Crystal  Symmetry  Theory  Remark  Result  lab value
LiCuCl$_4$  #2  r²SCAN+rVV10  -  calculated minimum direct band gap 0.38 eV  -
ZnBe2Se3  Cmc21  DFT-HSE06  -  calculated minimum direct band gap 4.15 eV  -
Rb$_2$CrH$_5$  #123  DFT-r2SCAN  -  calculated minimum direct band gap 2.71 eV  -
CsAuICl2  I4/mmm  DFT-HSE06  -  calculated minimum direct band gap 1.53 eV  -
rhombohedral ZnIn2S4  R3m  r²SCANh  -  calculated minimum direct band gap 1.09 eV; theoretical density 4.34 g/cm3; ΔE vs. competing phases 70 meV atom⁻¹  band gap = 2.86 eV (single crystal, optical absorption at room temperature), density = 4.42 g/cm³ ((III)a layered polytype)
CsCuCl$_2$  #122  DFT-PBE  -  calculated minimum direct band gap 1.35 eV  -
VMoO$_5$F  #6  r²SCAN+rVV10  -  calculated minimum direct band gap 2.53 eV  -
Cs$_2$KAgO$_2$  #58  DFT-HSE06  -  calculated minimum direct band gap 3.34 eV  -
scandium oxide fluoride  #59  HSE06+D3  -  calculated minimum direct band gap 6.61 eV; theoretical density 3.85 g/cm3  -
MgMo$_2$O$_4$  #227  r²SCAN+U  -  calculated minimum direct band gap 3.36 eV  -
Cs$_2$KAs  #194  DFT-HSE06  -  calculated minimum direct band gap 0.88 eV  -
LuHSe  P-6m2  DFT-HSE06  -  calculated minimum direct band gap 2.70 eV  -
Bi$_2$Ir$_3$AsS$_3$  #5  DFT-HSE06  -  calculated minimum direct band gap 1.36 eV  -
RbF$_3$  #166  DFT-HSE06  -  calculated minimum direct band gap 4.67 eV; theoretical density 2.37 g/cm3  -
BaSc$_2$ZrS$_6$  #149  DFT-HSE06  -  calculated minimum direct band gap 2.93 eV  -
KTlPb$_2$S$_3$  #12  r²SCAN+rVV10  -  calculated minimum direct band gap 1.76 eV  -
LiHoP$_2$S$_6$  #163  r²SCAN+rVV10  4f levels left out  calculated minimum direct band gap 2.73 eV  -
SrCa(CO$_3$)$_2$  #4  DFT-HSE06  -  calculated minimum direct band gap 7.06 eV  -
SbAsP$_2$Se$_6$  #1  DFT-HSE06  -  calculated minimum direct band gap 1.24 eV  -
Ca$_2$ThS$_3$  #194  DFT-HSE06  -  calculated minimum direct band gap 0.46 eV  -
Cr2TeO6  P42/mnm  DFT-HSE06  -  calculated minimum direct band gap 3.46 eV  -
KAgZnF$_4$  #107  DFT-HSE06  -  calculated minimum direct band gap 4.83 eV; theoretical density 4.59 g/cm3; ΔE vs. competing phases 40 meV atom⁻¹  -
K2Pb2Si2O9  Cmcm  DFT-r2SCAN  -  calculated minimum direct band gap 2.10 eV  -
LiOH  Imm2  r²SCAN+rVV10  -  calculated minimum direct band gap 5.89 eV  -